Computed values

At the r2SCAN level, orthorhombic MoLu$_3$Sm$_3$Te$_2$ (Pnma) shows an enthalpy of formation of -0.58 eV atom⁻¹.
At the PBE level, monoclinic GeTe$_2$O$_6$ (P2$_1$/c) shows an atomic volume of 15.9 Å^3/atom. When it is measured, the volume is 14.81 Å³/atom (293 K, diffraction).
At the r2SCAN level, cubic InFeMnHf (F$\bar{4}$3m) (remark: the magnetic order is undecided) shows a maximum local magnetic moment of 3.68 μ_B, a volume magnetization μ$_{0M}$ of 0.78 T, a magnitude of the spin polarisation of the Fermi-level density of states of 33 % and a FM stabilisation energy against the most favourable competing order of -4 meV per magnetic atom.
According to r2SCAN+rVV10, cubic TcRb$_2$Br$_6$ (Fm$\bar{3}$m) has a net magnetization of 0.00 Bohr magnetons per atom.
According to r2SCAN, ZnSO4 (F-43m) has an enthalpy of formation of -1.47 eV atom⁻¹. In experiments on ZnSO4 (orthorhombic, Pnma), the formation enthalpy is -982.8 kJ/mol, or -1.698 eV/atom (298 K).
According to r2SCAN+rVV10, cubic NiCsI$_3$ (Pm$\bar{3}$m) has an atomic volume of 34.5 Å^3/atom. Experiment gives NiCsI3 (P63/mmc) a volume of 36.41 Å³/atom (100 K, diffraction).
At the r2SCAN+U level, monoclinic Co$_3$NiPbO$_8$ (C2/m) shows a mass per unit volume of 6.36 g/cm3 and a decomposition energy (negative if stable) of 78 meV atom⁻¹.
According to r2SCAN, cubic CoFe$_2$V (F$\bar{4}$3m) has a maximum local magnetic moment of 2.97 μ_B, a volume magnetization μ$_{0M}$ of 1.42 T, a magnitude of the spin polarisation of the Fermi-level density of states of 56 % and a FM stabilisation energy against the most favourable competing order of 113 meV per magnetic atom.
According to r2SCAN, orthorhombic Au$_2$BaP$_4$ (Fddd) has an atomic volume of 24.1 Å^3/atom. Experiment gives it a volume of 22.54 Å³/atom (293 K, diffraction).
At the r2SCAN+rVV10 level, rhombohedral ZrRbS$_2$ (R$\bar{3}$m) shows an atomic volume of 23.4 Å^3/atom.
At the PBE level, cubic AlBe$_4$Co (F$\bar{4}$3m) shows a mass per unit volume of 3.82 g/cm3, a decomposition energy (negative if stable) of -125 meV atom⁻¹ and a cohesive energy (E$_{coh}$) of 4.24 eV atom⁻¹.
According to r2SCAN+rVV10, orthorhombic AuNaS (Cmme) has an atomic volume of 23.1 Å^3/atom.